LDA gives a (001)-oriented film of In (indium) (ca. 9 Å thick, outermost indium exchanged for gold) a vacuum work function of 4.96 eV. optB88-vdW gives the (111) facet of Pd (palladium) (13.7-Å-thick slab) a vacuum work function of 5.57 eV. In experiments on the (111) surface of Pd (Fm-3m), the work function is 5.55 eV ((111) face). GGA-PBEsol predicts that the (001) facet of FeGa₃ (iron trigallide) (space group #136) (9.7-Å-thick slab) (remark: doubtful) has a vacuum work function of 4.53 eV. GGA-PBEsol gives the (001) facet of epsilon-FeSi-type nickel monosilicide (11.3-Å-thick slab) a vacuum work function of 4.78 eV. In the lab, NiSi (Pnma) shows a work function of 4.84 eV. LDA predicts that the (100) surface of TiMoN (space group I-4m2) (8.5 Å film) has a vacuum work function of 4.08 eV. BLYP gives the (111) facet of NbCd₃ (space group #221) (7.3-Å-thick slab) a vacuum work function of 3.43 eV. GGA-PBE predicts that the (10-11) facet of Mn₄Cu (space group #166) (4.2-Å-thick slab) (remark: doubtful) has a vacuum work function of 4.37 eV. GGA-PBEsol predicts that the (0001) facet of CoNi₃ (space group #194) (8.0-Å-thick slab) has a vacuum work function of 5.20 eV. GGA-PBEsol predicts that a (110) film of Sc2BC2 (about 9 Å thick, with Li for the outermost Sc) has a vacuum work function of 4.81 eV. GGA-PBE predicts that the (11-20) facet of Ti₂N (dititanium nitride) (space group #166) (4.5-Å-thick slab) has a vacuum work function of 3.19 eV. r2SCAN+SOC gives the (10-10) facet of Hf₂ZrC₃ (space group #164) (11.3-Å-thick slab) a vacuum work function of 3.86 eV. GGA-PBEsol predicts that the (11-20) facet of Al₂PSb (space group #160) (6.2-Å-thick slab) has a vacuum work function of 5.13 eV. r2SCAN+D3(BJ) predicts that a two-dimensional structure of Sn₂GeTe₄Se₂ has a vacuum work function of 5.36 eV. HSE06 gives the (110) surface of half-Heusler ScAuSn (space group F-43m) (6.9 Å film) a vacuum work function of 4.35 eV. GGA-PBE gives the (11-20) facet of TiNbCN (space group #160) (6.1-Å-thick slab) a vacuum work function of 3.50 eV. r²SCAN gives the (110) facet of AuCuAl₄ (space group #67) (6.6-Å-thick slab) a vacuum work function of 4.60 eV. GGA-PBE gives a two-dimensional structure of Al₂PbGeI₂ (remark: doubtful) a vacuum work function of 3.98 eV. GGA-PBEsol gives the (001) surface of alpha-MoSi2 (space group I4/mmm) (11.7 Å film) a vacuum work function of 4.49 eV. When MoSi2 (I4/mmm) is measured, the work function is 4.73 eV. GGA-PBEsol gives the (11-20) facet of TiMoC (space group #156) (4.5-Å-thick slab) a vacuum work function of 3.59 eV. r²SCAN gives a two-dimensional structure of NbS₂ (niobium disulfide) a vacuum work function of 5.49 eV. GGA-PBEsol gives the (110) facet of RuGe (space group #221) (12.9-Å-thick slab) a vacuum work function of 4.88 eV. vdW-DF-C09 predicts that the (100) surface of NiCu (space group C2/m) (8.1 Å film) has a vacuum work function of 5.18 eV. revPBE predicts that a (010) film of CaZrSi2 (about 8 Å thick (on the ordered crystal's own axes), with La for the outermost Ca) has a vacuum work function of 3.20 eV. HSEsol gives Bi-site Sn in a sheet of BiSbTe₃ (sublattice concentration 1/4) (remark: doubtful) a vacuum work function of 5.33 eV.